Calculated properties

Within DFT-r2SCAN, åkermanite-type Sr2CuSi2O7 is found to have a Hill shear modulus of 43.85 GPa, a Hill-averaged Young's modulus of 114.3 GPa, a single-crystal elastic constant C11 of 169.8 GPa, a single-crystal elastic constant C12 of 83.83 GPa, a single-crystal elastic constant C13 of 58.94 GPa and a single-crystal elastic constant C33 of 138.8 GPa.

trigonal Fe2CoNi3 in P-3m1 was studied in PBEsol+SOC, where its DOS within ~0.2 eV of E_F equals 1.007 states/eV per atom, its maximum site-projected spin moment equals 2.386 Bohr magnetons and its maximum absolute local orbital moment equals 0.069 Bohr magnetons.

Within DFT-HSE06, tetragonal CsIBrF in I4/mmm is found to have an average volume per atom of 37 Å³/atom.

Within TASK, a substitutional arsenic impurity at the selenium site (As_{Se}) (next to 2 Pt and 1 Sn) in monoclinic SnPtSe4 in C2/m (1 of 24 replaced) is found to have a computed largest eigenvalue gap in the neighborhood of the Fermi level of 0.772 eV and a computed gap between the highest occupied and lowest unoccupied levels of 0.000 eV.

the monoclinic Sc2CoSiGe(010) surface in C2/m (7.9-Å-thick slab) was studied in DFT-PBEsol, where its DOS within ~0.2 eV of E_F equals 0.966 states/eV per atom.

Within DFT-r2SCAN, monoclinic Ta3Nb2VAs3P3 in C2 is found to have a formation energy per atom of -0.8 eV atom⁻¹.

Within DFT-HSE06, Te substituting for P in BaMg2P2 in I4/mmm (1 in 18) is found to have a computed largest eigenvalue gap in the neighborhood of the Fermi level of 1.286 eV and a computed gap between the highest occupied and lowest unoccupied levels of 0.000 eV.

Within PBEsol+D3(BJ), the (001) surface of KCl3 in P-1 (22.8 Å film) is found to have a computed direct gap E_g,dir of 2.389 eV.

Zr2N2O in I4/mmm was studied in SevenNet-0 (machine-learned potential), where its Hill shear modulus equals 27.47 GPa, its Hill-averaged Young's modulus equals 77.04 GPa, its single-crystal elastic constant C11 equals 147.2 GPa, its single-crystal elastic constant C12 equals 107.9 GPa, its single-crystal elastic constant C13 equals 118.7 GPa and its single-crystal elastic constant C33 equals 242.6 GPa.

Within MEAM (force field), monoclinic Pt3Ni7 in C2/m is found to have a lowest zone-center optical phonon frequency (negative if imaginary) of 98.72 cm-1.

A neutral rhodium monovacancy (V_{Rh}) in tetragonal TaRh in P4/nmm (rhodium-rich, 32 atoms/cell) was studied in DFT-HSE06 (remark: doubtful: it includes the strain energy of another functional's geometry), where its formation energy E_f equals 2.2 eV.

The (010) surface of Ti3AuAl2 in Cmmm (17.6 Å film) was studied in DFT-r2SCAN, where its average distance from each atom to its closest neighbor equals 2.747 Å, its geometric slab thickness excluding atomic radii equals 15.73 Å and its separation of the closest pair of atoms equals 2.722 Å.

Within rVV10, Sc substituting for Ta (site 1 of 2) in 4Hc-TaSe2 in P63mc (1 in 12) is found to have a DOS within ~0.4 eV of E_F of 0.659 states/eV per atom.

A substitutional selenium impurity at the tellurium site (Se_{Te}) (next to 3 Bi and 3 Sb) in monoclinic BiSb3Te3 in C2/m (1 of 18 replaced) was studied in MS-B86bl, where its computed gap between the highest occupied and lowest unoccupied levels equals 0.000 eV.

Within DFT-PBEsol, orthorhombic Ag2H2F5 in Immm is found to have a formation energy per atom of -1.3 eV atom⁻¹.

tetragonal MnFe3Ni in I4mm was studied in DFT-PBEsol, where its average volume per atom equals 11 Å³/atom.

Within DFT-r2SCAN, RuSn2 in I4/mcm is found to have a lattice constant a of 6.378 Å and a c of 5.776 Å. Measurements on it find a = 6.389, c = 5.693 Å (diffraction).

the tetragonal Ru2ZnAl3(101) surface in P4/mmm (5.8-Å-thick slab) was studied in DFT-HSE06, where its DOS within ~0.2 eV of E_F equals 0.397 states/eV per atom.

Within SCAN+rVV10, a 2D sheet of orthorhombic MgSnO2 in Pmm2 (2-layer stack) (remark: doubtful) is found to have an ionization energy of 4.0 eV.

Within DFT-PBEsol, tetragonal BaIr2Sn2 in P4/nmm is found to have a single-crystal elastic constant C33 of 153.9 GPa, a single-crystal elastic constant C44 of 38.08 GPa, a polycrystalline Poisson's ratio ν (Hill average) of 0.358, a longitudinal sound velocity v_l (polycrystalline) of 3.732 km/s, an aggregate shear-wave velocity V_S of 1.754 km/s and a Θ_D (elastic) of 207.5 K.

orthorhombic V3FeMn2Ge2N2 in Fmm2 was studied in DFT-PBEsol (remark: doubtful), where its average volume per atom equals 11 Å³/atom.

Within TASK, a neutral Pt-on-Ru antisite in HfRuPtSi2 in I-4m2 (45-atom cell) is found to have a DOS within ~0.4 eV of E_F of 0.320 states/eV per atom.

WRuCu2Al6 in Amm2 was studied in DFT-PBEsol (remark: without LO-TO splitting), where its maximum zone-center phonon frequency (no LO-TO splitting) equals 381 cm-1.

cubic lutetium digermanate was studied in HSE06+BSE, where its 589 nm reflectivity equals 12.12 % and its optical constant n at 589 nm equals 2.068.